Computed values

crystal  symmetry  case  theory  remark  result  experiment
PtRhO4  Cmmm  -1.5% uniaxial strain along [010]  LDA  doubtful: the average over energy may be far from the value at the Fermi level itself, and can even change the other way  DOS near EF (about ±0.2 eV) 0.672 states/eV per atom  -
ZnTe  P6_3/mmc  -  PET-OMat-S (machine-learned potential)  -  formation energy from the elements -0.16 eV atom⁻¹  ZnTe (zincblende (B3), F-43m): formation enthalpy -120 kJ/mol (298 K)
CsHgSb  P63/mmc  -  LDA  -  bulk modulus B 27 GPa  -
W2NbCN2  P-6m2  -  PET-OMAD-S (machine-learned potential)  -  average volume per atom 10.4 A^3/atom  -
GeSi2  C2/m  +3% biaxial strain in the (001) plane  PW91  -  average volume per atom 22.7 A^3/atom  -
Ta2ZrHgO8  Cm  -  HSE06@PBE  -  calculated bandgap 3.26 eV  -
ReMo3S8  P-6m2  -1.2% biaxial strain in the (0001) plane  r²SCAN+D3(BJ)  -  a 3.141 Å; cell length c 24.59 Å; mass per unit volume 5.773 g/cc; avg. NN distance rNN 2.393 Å; shortest Re–neighbor distance in the first coordination shell 2.388 Å; longest center-to-vertex distance in the Re coordination polyhedron 2.388 Å  -
CoPtOSe  R3m  +3% uniaxial strain along [11-20], other dimensions held  CHGNet 0.3.0 (machine-learned potential)  -  strain energy 4.433 meV per atom; stress along the uniaxial loading direction (positive for tension) 2.649 GPa  -
AlB3Sb4  P-43m  +6.75% shear strain between [001] and [110]  LDA  doubtful: it includes the strain energy of another functional's geometry  strain energy 18.72 meV per atom  -
PdMnTe2  P-3m1  -1% uniaxial strain along [0001]  PBEsol  -  net spin moment 0.88 Bohr magnetons per atom  -
InSbSe2Te  R3m  -  HSE06@PBE  doubtful: the step to a band edge, which was taken from another method's bands, may not hold here  calculated Eg (direct) 0.442 eV  -
rutile FeF2  P4_2/mnm  +0.5% uniaxial strain along [001]  r²SCAN0  -  net spin moment 0.00 Bohr magnetons per atom  FeF2 (amorphous): saturation moment per atom 1.3 μB (film, approximate; saturated at high field, below 21 K, magnetization)
ordered ZnS0.5Se0.5  P3m1  +4.5% uniaxial strain along [11-20]  AM05  -  calculated bandgap 1.38 eV  -
SnMgS2  -  sheet, +4% uniaxial strain along a shortest lattice vector  PBE+rVV10L  doubtful  electron affinity (EA) 4.67 eV  -
CaPbTi2O6  P4mm  -  PBEsol  -  formation energy from the elements -2.82 eV atom⁻¹  -
NiPS3  C2/m  +0.5% biaxial strain in the (001) plane  HSE06  -  calculated Eg (direct) 2.981 eV; largest atomic spin magnetic moment 1.502 Bohr magnetons  unstrained NiPS3 (C2/m): ordered moment 1.05 μB (for Ni, by neutron diffraction); unstrained NiPS3 (monoclinic layered, C2/m): band gap 1.8 eV (single crystal, spectroscopic ellipsometry)